With DFT (r2SCAN), we obtain for Hf₄Ir₅Zn (P4/mmm) a DOS at EF of 0.52 per eV per atom.

With DFT (r2SCAN), we obtain for La13Gd3O24 (C2) a Bader volume averaged over La sites of 20.0 Å³, a Bader volume averaged over Gd sites of 15.9 Å³ and a Bader volume averaged over O sites of 17.0 Å³.

With r2SCAN+rVV10, we obtain for MnS₂ (C2/m) an average volume per atom of 18.5 A^3/atom. When MnS2 (Pa-3) is measured, the volume is 18.76 Å³/atom (diffraction).

Calculations on Zr₂NbFe₅B₂ (P4/mbm) with DFT (r2SCAN) yield an unsigned quadrupole coupling constant (QCC) of Nb of 5.56 MHz, a highest-frequency Nb NQR line of 0.927 MHz and a B-site Vzz of -0.02 ×10²¹ V/m².